Simulation summary

compound; symmetry; system; method; remark; atomic volume [Å3/atom]; observed
CsCl-type cesium auride; -; -2% uniaxial strain along [110]; PBE; -; 41.4; unstrained CsAu (Pm-3m): volume 38.71 Å³/atom (diffraction)
InNaO; P4/mmm, no. 123; -; PBE; -; 17.7; -
Mn₂CoGaN; P4/mmm, no. 123; -; PET-OMat-S (machine-learned potential); -; 10.8; -
Hf₄ZrC₂N₃; Imm2, no. 44; +1% biaxial strain in the (001) plane; PBE; -; 12.4; -
zinc-blende GaN; F-43m; -2.4% biaxial strain in the (001) plane; LDA; -; 10.9; unstrained GaN (P63mc): volume 11.52 Å³/atom (diffraction)
Ru₃Rh; Pm-3m, no. 221; -; PBEsol; -; 13.4; -
bismuth cobaltite; R3c, no. 161; +2% biaxial strain in the (0001) plane; MACE-MPA-0 (machine-learned potential); doubtful: it relaxed to a cell whose proportions differ from the given one's by over 8%; 13.1; -
CeAl₄; I4/mmm, no. 139; -; PBEsol; -; 19.8; -
CsCuO₂; Cmcm, no. 63; +0.75% biaxial strain in the (001) plane; PET-MAD-S 1.6 (machine-learned potential); -; 22.0; unstrained CsCuO2 (Cmcm): volume 21.59 Å³/atom (diffraction)
Pb₃TiZr₂O₉; Cmmm, no. 65; at 3 GPa; PBEsol; -; 13.3; -
InGaAlN3; P3m1; +1.5% biaxial strain in the (11-20) plane; SCAN; -; 10.3; -
AuSn8Sb; C222; at 8 GPa; r2SCAN; -; 24.5; -
rhombohedral bismuth; -; -; PBEsol; -; 34.4; volume 35.39 Å³/atom (diffraction)
Ag₂Cu₇Sn₂Sb; P3m1, no. 156; -; WC; -; 15.2; -
SnGe₂Si₃N₈; Pm, no. 6; +1.2% biaxial strain in the (001) plane; PBEsol; -; 12.1; -
TaNbO5; Pmc21; -; PET-OMAD-S (machine-learned potential); -; 17.5; -